Calculated properties

DFT-PBEsol run on Ba2RhPd in R3m, rhombohedral finished: lowest Γ-point phonon frequency excluding acoustic modes (imaginary reported as negative) = 50.25 cm^-1
r2SCAN+D3(BJ) run on CuC4N2H4Cl2 in C2/m, monoclinic, P = 3 GPa finished: lowest Γ-point phonon frequency excluding acoustic modes (imaginary reported as negative) = 108.9 cm^-1
HISS+SOC run on PtAl7 in C2/m, monoclinic finished: density of states N(E) averaged over approximately EF ± 0.2 eV = 0.268 states/eV per atom
DFT-PBEsol run on Li2AuGe in F-43m, cubic finished: EPC constant λ = 0.479, electron MFP at 300 K = 9.276 nm
DFT-r2SCAN run on In2Ga5AlAs8 in P3m1 finished: lowest Γ-point phonon frequency excluding acoustic modes (imaginary reported as negative) = 27.83 cm^-1, isotropic average of the lattice thermal conductivity tensor at 300 K = 16.92 W/(m·K), lattice thermal conductivity κ⊥ (normal to c) at 300 K = 20.19 W/(m·K), κph ∥ c at 300 K = 10.37 W/(m·K), Tr(κL)/3 at 300 K with zero isotopic mass variance = 17.13 W/(m·K)
DFT-r2SCAN run on MoP2 in Cmc21, +6.75% shear strain between [001] and [010] finished: density of states N(E) averaged over approximately EF ± 0.2 eV = 0.167 states/eV per atom, Drude ħω_p (rms average over x, y and z) = 2.172 eV, direction-averaged ρλ = 44.63 10⁻¹⁶ Ω m², E(ε) − E(0) = 32.63 meV per atom, shear component of the stress tensor = 10.40 GPa
Stillinger-Weber (force field) run on Cd4SSe3 in Pmn2_1, orthorhombic, P = 1.5 GPa finished: lowest Γ-point phonon frequency excluding acoustic modes (imaginary reported as negative) = 77.31 cm^-1
DFT-PBEsol run on InBN2 in P-4m2 finished: C13 = 155.3 GPa, C33 = 429.7 GPa, C44 = 119.3 GPa, polycrystalline Poisson's ratio ν (Hill average) = 0.278, polycrystalline longitudinal sound velocity = 7.596 km/s, vt (polycrystal) = 4.210 km/s
PBE0 run on Ba2Ga4Se3STe4 in Pm, monoclinic (remark: doubtful: it includes the strain energy of another functional's geometry) finished: ΔE_mix vs. Cccm BaGa2Se2Te2 and Cccm BaGa2S2Te2 = 0.053 meV per atom
DFT-r2SCAN run on Mg3HgZn4Se8 in P3m1, trigonal finished: theoretical density = 4.866 g/cm3, mean nearest-neighbour distance = 2.496 Å, unit-cell edge length a = 4.119 Å, lattice parameter c = 27.10 Å, mean Se-site bond distance (CN = 4) = 2.530 Å
DFT-PBEsol run on Co4N in Pm-3m, +1.6% biaxial strain in the (001) plane finished: density of states N(E) averaged over approximately EF ± 0.2 eV = 1.330 states/eV per atom, spin polarization near EF = -79.49 %, largest atomic spin magnetic moment = 1.939 μ_B, E(ε) − E(0) = 7.636 meV per atom, half-trace of the in-plane stress tensor (compression negative) = 7.514 GPa; vs experiment: Co4N (Pm-3m): ordered moment = 1.75 μB (film, for Co, 17 K, polarised neutron reflectivity at 0.5 T)
DFT (LDA) run on CdGe2As2 in R-3m, rhombohedral finished: ΔHf = 0.03 eV/atom
vdW-DF-cx run on InCl2Br in Cm, monoclinic finished: average volume per atom = 28.5 Å^3/atom
DFT-r2SCAN run on ZrNbSn in I4/mmm, tetragonal, ε_biax = +1% in the (110) plane finished: out-of-plane strain ε⊥ for the (110) orientation = -0.373 %
DFT-r2SCAN run on Hg4CdSe2Te3 in Imm2, orthorhombic, ε_biax = -1% in the (010) plane (remark: without LO-TO splitting) finished: highest Γ-point phonon frequency = 173 cm^-1
DFT-PBEsol run on K3CdH5 in I4/mcm finished: ΔHf = -0.20 eV/atom